Calculated properties

We ran PBEsol+SOC on Heusler TaCo2Al (under uniaxial strain of -2.25% in the [110] direction) and found that its magnetic moment is 0.47 μ_B/atom. In experiments on unstrained TaCo2Al (Fm-3m), the saturation moment per atom is 0.375 μB.

When GdVO4 (space group P4/nbm) is calculated with HISS, the magnetic moment is 1.17 μ_B/atom.

When Fe5Ni (space group P4/mmm) is calculated with SCAN+rVV10 (remark: not the ground state), the magnetic moment is 2.41 μ_B/atom.

When EuCuSF (space group P4/nmm) is calculated with GGA-PBEsol, the magnetic moment is 1.75 μ_B/atom.

When Ti2CoRuPt2Al2 (space group C222) is calculated with r²SCAN, the magnetic moment is 0.22 μ_B/atom.

When Zr4CoPd (space group P4/mmm) is calculated with rev-vdW-DF2, the magnetic moment is 0.09 μ_B/atom.

When Ti2FeCoAl8 (space group I4/mmm) is calculated with HISS, the magnetic moment is 0.11 μ_B/atom.

When Sc2MnFeAu8 (space group I4/mmm) is calculated with TPSS, the magnetic moment is 0.62 μ_B/atom.

When TiCo2In (space group Fm-3m) is calculated with GGA-PBEsol, the magnetic moment is 0.26 μ_B/atom.

We ran GGA-PBEsol on MnPtF6 (space group R-3) (under uniaxial strain of +3% in the [11-20] direction) and found that its magnetic moment is 0.00 μ_B/atom.

When CaFe2Al3 (space group P4/mmm) (fixed CaRu2Al3 cell) is calculated with r²SCAN+rVV10, the magnetic moment is 0.76 μ_B/atom.

When Sr2RuAlO6 (space group Fm-3m) (biaxially strained by +0.5% in the (001) plane) is calculated with HSE (remark: not the ground state), the magnetic moment is 0.30 μ_B/atom.

We ran r²SCAN on PdNO2Cl6 (space group Cmmm) (under 1.5 GPa pressure) and found that its magnetic moment is 0.10 μ_B/atom.

When CrRh3 (space group Pm-3m) is calculated with r²SCAN-L, the magnetic moment is 0.39 μ_B/atom.

When CsNaMoCl6 (space group P312) ((0001)-plane biaxial strain: +2.4%, cell clamped out of plane) is calculated with TASK, the magnetic moment is 0.22 μ_B/atom.

When NbRhCo4 (space group F-43m) is calculated with OFR2, the magnetic moment is 1.04 μ_B/atom.

We ran MS-B86bl on TiFeB2 (space group Amm2) and found that its magnetic moment is 0.46 μ_B/atom.

We ran BLYP on Ti3Zr (space group Cmmm) (on the lattice of Sc3Zr) and found that its magnetic moment is 0.00 μ_B/atom.

We ran AM05 on NiAu (space group P4/nmm) and found that its magnetic moment is 0.23 μ_B/atom.

When CoNiHg2 (space group P4/mmm) is calculated with r²SCAN (remark: not the ground state), the magnetic moment is 0.44 μ_B/atom.

We ran r²SCAN on EuMn2P2 (space group P-3m1) and found that its magnetic moment is 2.58 μ_B/atom.

When LaMnFeGe2 (space group I-4m2) is calculated with r²SCAN, the magnetic moment is 1.30 μ_B/atom.

When TiMnPb (space group P6_3/mmc) is calculated with vdW-DF (remark: doubtful), the magnetic moment is 0.73 μ_B/atom.

When MnPt2Ga (space group P4/mmm) is calculated with HSE (remark: not the ground state), the magnetic moment is 1.15 μ_B/atom.

When nickel(II) orthosilicate spinel ((110)-plane biaxial strain: +1.6%, cell clamped out of plane) is calculated with TASK, the magnetic moment is 0.57 μ_B/atom.

When NiV (space group Pm-3m) (fixed MoV cell) is calculated with r²SCAN, the magnetic moment is 1.40 μ_B/atom.

We ran WC on TiAs (titanium arsenide) (space group P-6m2) (biaxially strained by -3% in the (0001) plane) and found that its magnetic moment is 0.35 μ_B/atom.

When TiV2S4Se2 (space group P-3m1) is calculated with rVV10, the magnetic moment is 0.20 μ_B/atom.

When Fe2CoSi (space group C2/m) is calculated with GGA-PBEsol (remark: doubtful: it relaxed to a cell whose proportions differ from the given one's by over 8%), the magnetic moment is 1.19 μ_B/atom. Experiment gives Fe2CoSi (inverse Heusler Xa (Hg2CuTi type), F-43m) a saturation moment per atom of 1.248 μB.

When Hf2CrN3 (space group Immm) (biaxially strained by -0.75% in the (001) plane) is calculated with r²SCAN, the magnetic moment is 0.43 μ_B/atom.

We ran DFT-LDA on LiTiTe2 (space group P-3m1) and found that its magnetic moment is 0.00 μ_B/atom.

When CrFe2Ni (space group P4/mmm) (under 2.5 GPa pressure) is calculated with GGA-PBEsol (remark: doubtful), the magnetic moment is 0.44 μ_B/atom.